Computed values

Q: What does HSE06+D3 give for ordered GeTe<sub>0.8</sub>Se<sub>0.2</sub> in I4/mmm?
A: The volume per atom is 24 A^3/atom.

Task: estimate the r2SCAN+rVV10 result for Sr<sub>2</sub>PH in R-3m.
Answer: volume per atom 26 A^3/atom

Task: estimate the DFT (r2SCAN) result for TiP (titanium phosphide) in Fm-3m.
Answer: volume per atom 15 A^3/atom

Q: What does DFT (r2SCAN) give for CoGaGe in P21/m?
A: The volume per atom is 15 A^3/atom.

Task: estimate the HSEsol result for FeGa<sub>2</sub>F<sub>9</sub> in P-3c1.
Answer: volume per atom 12 A^3/atom

Q: What does r2SCAN+rVV10 give for YbBi2 in Cmcm?
A: The volume per atom is 29 A^3/atom.

Q: What does HSEsol give for tetragonal HgBeTe₂ in I-42d (NM calculation)?
A: The volume per atom is 27 A^3/atom.

Task: estimate the DFT (r2SCAN) result for YBi<sub>3</sub>O<sub>6</sub> in Ia-3.
Answer: volume per atom 17 A^3/atom

Task: estimate the DFT (r2SCAN) result for SmScO<sub>3</sub> (samarium scandate) in Pnma.
Answer: volume per atom 13 A^3/atom
As measured, it has a volume of 12.70 Å³/atom (diffraction).

Q: What does DFT (r2SCAN) give for La<sub>3</sub>Ta<sub>2</sub>P<sub>2</sub>N<sub>4</sub> in I4/mmm?
A: The volume per atom is 17 A^3/atom.

Task: estimate the DFT (r2SCAN) result for NiSi<sub>3</sub> in P2<sub>1</sub>/m.
Answer: volume per atom 14 A^3/atom

Task: estimate the r2SCAN+rVV10 result for HgCdSeS in Cc.
Answer: volume per atom 27 A^3/atom

Q: What does DFT (r2SCAN) give for Ba<sub>3</sub>Au<sub>4</sub>Ga<sub>4</sub> in Immm?
A: The volume per atom is 26 A^3/atom.

Task: estimate the hybrid DFT (HSE06) result for Mg2B2O5 in P-1.
Answer: volume per atom 10 A^3/atom
Experimentally, it has a volume of 9.57 Å³/atom (diffraction).

Q: What does DFT (r2SCAN) give for GaSBr<sub>7</sub> in Pc?
A: The volume per atom is 35 A^3/atom.

Q: What does DFT (r2SCAN) give for Ca2Pd3Al in R-3m?
A: The volume per atom is 19 A^3/atom.

Q: What does DFT (r2SCAN) give for ZrPtAl in P-62m?
A: The volume per atom is 18 A^3/atom.

Task: estimate the DFT (r2SCAN) result for Bi2Si2O7 in P21/c.
Answer: volume per atom 14 A^3/atom

Task: estimate the DFT (r2SCAN) result for NbGe in P2<sub>1</sub>3.
Answer: volume per atom 17 A^3/atom

Q: What does DFT (r2SCAN) give for Lu<sub>2</sub>ReC<sub>2</sub> in Pnma?
A: The volume per atom is 15 A^3/atom.

Task: estimate the DFT (r2SCAN) result for DyTl<sub>3</sub> in Pm-3m.
Answer: volume per atom 26 A^3/atom

Task: estimate the hybrid DFT (HSE06) result for AlSi<sub>2</sub>P in I-42d.
Answer: volume per atom 21 A^3/atom

Q: What does DFT (r2SCAN) give for YGaO<sub>3</sub> in R-3?
A: The volume per atom is 12 A^3/atom.

Task: estimate the DFT (r2SCAN) result for Sc6Ni16Ge7 in Fm-3m.
Answer: volume per atom 13 A^3/atom

Q: What does DFT (r2SCAN) give for AgMg<sub>2</sub>GaTe<sub>4</sub> in I-42m?
A: The volume per atom is 32 A^3/atom.

Task: estimate the DFT (r2SCAN) result for AlRuO<sub>4</sub> in I4<sub>1</sub>md.
Answer: volume per atom 10 A^3/atom

Q: What does DFT (r2SCAN) give for RbPd<sub>4</sub>S<sub>2</sub> in P4<sub>2</sub>/mnm?
A: The volume per atom is 18 A^3/atom.

Task: estimate the DFT (PBEsol) result for Sr7Mg16CdP16 in P-3m1.
Answer: volume per atom 22 A^3/atom

Task: estimate the DFT (r2SCAN) result for Fe<sub>2</sub>Co<sub>3</sub>Ga in P-3m1.
Answer: volume per atom 11 A^3/atom

Task: estimate the DFT (r2SCAN) result for ZrTiIr in P4/nmm.
Answer: volume per atom 17 A^3/atom

Task: estimate the r2SCANh result for HfZr2N4 in Pnma.
Answer: volume per atom 12 A^3/atom

Task: estimate the DFT (r2SCAN) result for MnIn17Mo3O36 in P1.
Answer: volume per atom 12 A^3/atom